According to WC, a (111) slab of W (tungsten) (14.6 Å thick layer) has a calculated electronic band gap of 0.00 eV. As measured, bulk W (Im-3m) has a band gap of 0 eV (a metal, no gap).
At the SevenNet-l3i5 (machine-learned potential) level, orthorhombic In<sub>3</sub>PSb<sub>2</sub> in Pmm2, orthorhombic shows a cell volume per atom of 33.0 A^3/atom.
According to LDA, the (110) surface of AlN in F-43m (9.3 Å film) (remark: doubtful: it includes the strain energy of another functional's geometry) has a surface energy of 2.53 J m⁻².
According to rev-vdW-DF2, monoclinic Sn<sub>2</sub>Ge<sub>2</sub>S<sub>3</sub>Te in Pm, monoclinic has a volumetric mass density of 5.058 g cm⁻³, a mean distance to the closest neighbouring atom of 2.577 Å, a unit cell dimension a of 4.648 Å, a b of 3.938 Å, a lattice parameter c of 10.88 Å and an angle between the a and c axes of the conventional cell of 90.94 degrees.
According to r²SCAN, orthorhombic HfWTi<sub>2</sub>O<sub>8</sub> in Cmm2, orthorhombic has an average DOS within approximately ±0.4 eV of the Fermi level of 0.271 states/eV per atom, a spin polarisation of the electronic states near the Fermi level of 70.51 % and a largest local magnetic moment (spin contribution) of 0.456 μB.
According to LDA, rhombohedral TiNbC<sub>2</sub> in R-3m, rhombohedral has an average DOS within approximately ±0.4 eV of the Fermi level of 0.324 states/eV per atom.
At the PBEsol level, a (11-20)-oriented rhombohedral Ga<sub>5</sub>P<sub>2</sub>As<sub>3</sub> surface in R3m, rhombohedral (3.9 Å thick layer) shows a mean distance to the closest neighbouring atom of 2.343 Å, a film thickness measured between the outermost atomic centers of 2.590 Å and a minimum distance between any two atoms of 2.285 Å.
At the LDA level, trigonal TiWC in P3m1, trigonal shows an average DOS within approximately ±0.2 eV of the Fermi level of 0.374 states/eV per atom and a Fermi velocity averaged over the Fermi surface of 2.150 10⁵ m/s.
At the PBEsol level, a (110) slab of MgO (magnesium oxide) (13.4 Å thick layer) shows an IP of 4.67 eV. Experiment gives MgO (Fm-3m) an ionisation energy of 6.7 eV (MIES).
According to revTPSS, a neutral Sn vacancy in SnBiSbSe4 in R3m (28-atom cell, from the pure elements) (remark: doubtful: it includes the strain energy of another functional's geometry) has a defect formation energy of 1.90 eV.
At the PBEsol level, a neutral As-on-Ga antisite in GaAlNAs in P3m1 (36-atom cell) shows a largest host-atom relaxation distance of 0.430 Å.
At the PBEsol level, a (110)-oriented tetragonal YVRu<sub>2</sub> surface in P4/mmm, tetragonal (4.4 Å thick layer) shows a calculated electronic band gap of 0.00 eV.
According to PBEsol, a (001)-oriented orthorhombic Mg<sub>2</sub>ZnO<sub>3</sub> surface in Immm, orthorhombic (4.5 Å thick layer) (remark: doubtful: it includes the strain energy of another functional's geometry) has a surface energy of 2.33 J m⁻².
According to PBEsol, the (110) surface of W6C5 in C2/m (8.7 Å film) has an average DOS within approximately ±0.2 eV of the Fermi level of 0.375 states/eV per atom.
According to PBEsol, monoclinic HgZnSeSO<sub>8</sub> in Pm, monoclinic has a formation enthalpy of -1.02 eV per atom.
According to LDA (VWN), FeAl in Pm-3m has a net magnetic moment μ of 0.33 μB per atom.
According to SevenNet-l3i5 (machine-learned potential), tetragonal TiBrCl in P4/nmm, tetragonal has a minimum optical phonon frequency ω<sub>min</sub> at the Γ point (imaginary modes negative) of -90.27 cm^-1.
According to HSEsol, a (100) thin film of ZnO (zinc oxide) (thickness ≈ 11 Å, Cd substituted for the outermost Zn) has a calculated direct gap E<sub>g</sub>,dir of 2.119 eV.
According to PBEsol, a (111)-oriented AuCu3-type LaPd<sub>3</sub> surface (7.2 Å thick layer) has a mean distance to the closest neighbouring atom of 2.865 Å, a film thickness measured between the outermost atomic centers of 5.087 Å and a minimum distance between any two atoms of 2.845 Å.
At the PET-MAD-S 1.6 (machine-learned potential) level, a neutral Se vacancy (next to 3 Mo) in trigonal TiMoS<sub>2</sub>Se<sub>2</sub> in P3m1, trigonal (24-atom supercell, referenced to the pure elements) (remark: doubtful: it includes the strain energy of another functional's geometry) shows a defect formation energy of 2.84 eV.
At the PBEsol level, orthorhombic Ge<sub>3</sub>N<sub>2</sub>O<sub>3</sub> in Cmcm, orthorhombic shows a cell volume per atom of 10.7 A^3/atom.
At the r²SCAN level, a (010)-oriented monoclinic BaNCSCl surface in P2<sub>1</sub>/m, monoclinic (4.6 Å thick layer) shows a conduction band minimum below the vacuum level of 2.10 eV.
According to r2SCAN+D3(BJ), a 2D sheet of monoclinic HfZrS<sub>4</sub> in C2/m, monoclinic (2L) has an IP of 6.72 eV.
At the LDA level, a (11-20)-oriented rhombohedral In<sub>5</sub>PAs<sub>2</sub>Sb<sub>2</sub> surface in R3m, rhombohedral (8.9 Å thick layer) (remark: doubtful: it includes the strain energy of another functional's geometry) shows a surface energy of 0.53 J m⁻².
At the LDA level, a (010) thin film of PdSn (approximately 8 Å thick) shows a calculated electronic band gap of 0.00 eV.
At the PBE level, As substituting for S in NaInS2 in R-3m (1 in 14) shows a calculated widest gap in the density of states around E<sub>F</sub> of 1.321 eV and a calculated occupied-unoccupied gap of 0.000 eV. Measurements on undoped NaInS2 (R-3m) find a band gap of 2.3 eV.
At the PBEsol level, a (001) thin film of Cr (chromium) (approximately 10 Å thick) (remark: doubtful) shows an average DOS within approximately ±0.2 eV of the Fermi level of 1.313 states/eV per atom.
At the BLYP+D3 level, rhombohedral In<sub>2</sub>SeS in R3m, rhombohedral shows an elastic stiffness constant C<sub>44</sub> of 12.42 GPa.
According to LDA, a (010)-oriented monoclinic Ge<sub>5</sub>STe<sub>4</sub> surface in Cm, monoclinic (8.1 Å thick layer) has a surface energy of 0.41 J m⁻².
According to rigid-ion Morse (force field), cubic Cu<sub>2</sub>O (cuprous oxide) in Pn-3m, cubic has a cell volume per atom of 13.0 A^3/atom. Experiment gives it a volume of 12.96 Å³/atom (diffraction).
According to MACE-MPA-0 (machine-learned potential), orthorhombic In<sub>3</sub>AlSb<sub>2</sub>P<sub>2</sub> in Pmm2, orthorhombic has a G<sub>VRH</sub> of 21.91 GPa, an E<sub>VRH</sub> of 57.80 GPa, a highest Γ-point phonon frequency of the simulation cell of 357.9 cm^-1 and an energy of mixing ΔE<sub>mix</sub> (reference states: In<sub>3</sub>AlP<sub>4</sub> and In<sub>3</sub>AlSb<sub>4</sub>, both in space group Pmm2) of 41.58 meV per atom.
At the r²SCAN level, hexagonal TaTi<sub>2</sub>C<sub>2</sub>Si in P-6m2, hexagonal shows a unit cell dimension a of 3.104 Å and a lattice parameter c of 17.66 Å.